DFT results

We ran r²SCAN on Ga4AlSb5 (I-4m2) and found that its E_form is -0.24 eV/atom. When neutral Srᵢ in tetragonal Sr₂PdCu₄Sb₃ (#115) (30-atom cell, from the pure elements) is calculated with GGA-PBEsol, the formation energy is 2.99 eV. When monoclinic SrAg₂SnS₂Se₂ (#5) is calculated with HSE, the theoretical band gap Eg is 0.97 eV. We ran GGA-PBEsol on Nb_V in tetragonal VNi₂Ga (#139) (1 in 8) and found that its mean density of states in a window of roughly ±0.4 eV centred on EF is 0.992 states/eV per atom. When Bi_Si in tetragonal Zr₂Si (#140) (1 in 8) is calculated with r²SCAN, the substitution energy E_sub is 1.71 eV. We ran WC on cubic PbTe₂ (#205) and found that its theoretical minimum direct band gap is 0.574 eV. We ran LC-ωPBE on MgZnO2 (Cmmm) and found that its theoretical largest Eg near the Fermi energy is 9.068 eV and its theoretical energy of the lowest unoccupied state relative to the highest occupied state is 9.068 eV. In the lab, MgZnO2 (alloy, P63mc) shows a band gap of 4.5 eV (film). When monoclinic Y₆Pd₃In₂₃Sn (#10) is calculated with r²SCAN+SOC, the mean density of states in a window of roughly ±0.4 eV centred on EF is 0.353 states/eV per atom. We ran r²SCAN on orthorhombic Sr₂Cu₃S₅ (#71) and found that its mean density of states in a window of roughly ±0.4 eV centred on EF is 0.380 states/eV per atom. We ran HSE on a tetragonal IrPt₃(100) slab (#129) (8.2 Å film) and found that its mean density of states in a window of roughly ±0.2 eV centred on EF is 1.118 states/eV per atom. We ran PET-OMat-S (machine-learned potential) on orthorhombic ScPd (#63) and found that its E_form is -0.86 eV/atom. In the lab, ScPd (Pm-3m) shows a formation enthalpy of -178.6 kJ/mol (powder, direct synthesis calorimetry). We ran rev-vdW-DF2 on Pb_Sn in rhombohedral Sr₂Rh₃Sn (#166) (1 in 4) and found that its mean density of states in a window of roughly ±0.4 eV centred on EF is 0.749 states/eV per atom.